{"formula": "MgRh2NiC", "sg": "P4/mmm, #123", "xc": "HISS", "mean atomic volume [Å³/atom]": 12.0}
{"formula": "ordered Ga0.75Al0.25P0.25As0.75", "sg": "Pmm2, #25", "xc": "DFT-r2SCAN", "mean atomic volume [Å³/atom]": 22.2}
{"formula": "SnO2 (stannic oxide)", "sg": "Fddd, #70", "xc": "PET-OMat-S+D3(BJ) (machine-learned potential)", "mean atomic volume [Å³/atom]": 14.0, "measured": "SnO2 (P42/mnm): volume 11.91 Å³/atom (diffraction)"}
{"formula": "ordered RbIBr0.5Cl0.5", "sg": "Cm, #8", "xc": "DFT-r2SCAN", "mean atomic volume [Å³/atom]": 43.8}
{"formula": "Rb2HfF6 (rubidium hexafluorohafnate)", "sg": "Fm-3m, #225", "xc": "DFT-HSE06", "mean atomic volume [Å³/atom]": 20.0, "measured": "Rb2HfF6 (P-3m1): volume 17.43 Å³/atom (diffraction)"}
{"formula": "Sr2AgMg", "sg": "Amm2", "xc": "DFT-r2SCAN", "mean atomic volume [Å³/atom]": 35.5}
{"formula": "CsAuMgTe2", "sg": "Cmme", "xc": "DFT-PBEsol", "mean atomic volume [Å³/atom]": 34.4}
{"formula": "KCuAl2Se4", "sg": "I-4", "xc": "PET-MAD-S 1.6+D3(BJ) (machine-learned potential)", "mean atomic volume [Å³/atom]": 24.6}